Simulation summary

BaHfV2O8 in C2/m was studied in HSE06, where its computed bandgap energy equals 4.67 eV.
ZnMoO2Br4 in C2 was studied in r²SCAN+D4, where its magnetization M equals 0.00 μB per atom.
Cu2P2SeS in Cc was studied in r²SCAN, where its D_calc equals 4.57 g cm⁻³, its energy relative to the most stable decomposition products equals 20 meV per atom and its crystal binding energy relative to isolated atoms equals 3.57 eV per atom.
KAuS in Cmcm was studied in r²SCAN+rVV10, where its magnetization M equals 0.00 μB per atom.
Within r²SCAN, double perovskite TiZnLa₂O₆ (temperature: 300, grain: 20) is found to have a LTC in the direction of easiest heat flow at 300 K from the phonon Boltzmann equation at the r2SCAN level of 3.72 W m⁻¹ K⁻¹, an isotropic average of the lattice thermal conductivity tensor at 300 K without isotopic disorder (phonon Boltzmann equation, r2SCAN meta-GGA) of 3.26 W m⁻¹ K⁻¹, a four-phonon contribution to the total scattering rate of heat-carrying phonons at 300 K (BTE, r2SCAN) of 6 % and a phonon mean free path at which the normalized cumulative κL reaches 0.5 (BTE with r2SCAN, T = 300 K) of 33.1 nm.
Within HSE06, Na5LaW4O16 in I41/a is found to have a computed bandgap energy of 5.85 eV.
monoclinic TaLi₃O₄ in C2/m was studied in r²SCAN, where its D_calc equals 6.00 g cm⁻³, its energy relative to the most stable decomposition products equals -29 meV per atom and its crystal binding energy relative to isolated atoms equals 5.72 eV per atom.
Within r²SCAN, hexagonal CaP in P-62m is found to have an atomic volume of 24.1 Å^3/atom.
hexagonal AlB in P6₃/mmc was studied in r²SCAN, from the optical spectrum, where its intraband plasma frequency equals 9.58 eV.
NaAlSi2O6 in P43212 was studied in r²SCAN, where its magnetization M equals 0.00 μB per atom.
In the lab, Al2H3P3O9 (P63/m) shows a volume of 11.26 Å³/atom (291 K, diffraction). hexagonal Al₂H₃P₃O₉ in P6₃/m was studied in r²SCAN, where its atomic volume equals 11.2 Å^3/atom.
tetragonal Al₂Cu₂Ca in I4/mmm was studied in r²SCAN, where its magnetization M equals 0.00 μB per atom.
orthorhombic GaCuO₂ in Pna2₁ was studied in r²SCAN, where its conduction-band density of states effective mass equals 0.88 m0, its lightest principal electron mass equals 0.44 m0, its m*e along the heaviest axis equals 1.21 m0, its splitting between the lowest and next conduction bands at the conduction band minimum equals 3.55 eV, its m*_DOS,h equals 19.74 m0 and its minimum eigenvalue of the hole effective-mass tensor equals 11.83 m0.
orthorhombic CaLiGe₂ in Pnma was studied in GGA-PBEsol, where its current spin polarisation (positive for majority spin) equals 0.0 % and its plasma frequency anisotropy ωp,max/ωp,mid equals 1.5.
Within r²SCAN, KAg3O2 in Fd-3m is found to have a computed EP at the smallest direct gap of 0.00 eV.
Measurements on HfSe2 (P-3m1) find a smallest direct gap of 2.02 eV (1T, reflectivity) and a density of 7.46 g/cm³. Within HSE06+D3, trigonal HfSe₂ in P-3m1 is found to have a computed smallest valence-to-conduction band separation at the same k-point of 2.05 eV, a D_calc of 7.84 g cm⁻³ and an energy relative to the most stable decomposition products of -186 meV per atom.
Within r²SCAN, ThIr3 in Pm-3m is found to have a r2SCAN resistivity of a square wire of width 8 nm at 300 K of 17.2 μΩ cm.
monoclinic ZnRbAsO₄ in P2₁ was studied in r²SCAN, where its D_calc equals 4.19 g cm⁻³, its energy relative to the most stable decomposition products equals -67 meV per atom and its crystal binding energy relative to isolated atoms equals 4.09 eV per atom.
Within GGA-PBE, cubic AlCoSi in F-43m is found to have a D_calc of 4.56 g cm⁻³, an energy relative to the most stable decomposition products of 86 meV per atom, a crystal binding energy relative to isolated atoms of 4.74 eV per atom and a total DOS at the Fermi energy of 0.66 per eV per atom.
Within r²SCAN+rVV10, monoclinic MgBiSe₂I in C2/m is found to have a computed bandgap energy of 2.03 eV.
tetragonal CdAg₂GeSe₄ in I-4 was studied in HSE06, where its computed smallest valence-to-conduction band separation at the same k-point equals 1.16 eV.
Within r²SCAN, orthorhombic PbTlCl₃ in Cmcm is found to have an ε∞ (r2SCAN) of 4.25.
rhombohedral Sn₃Te₂I₂ in R-3m was studied in HSE06, where its computed smallest valence-to-conduction band separation at the same k-point equals 0.86 eV.
rhombohedral PtPbF₆ in R-3m was studied in HSE06, where its computed bandgap energy equals 3.81 eV.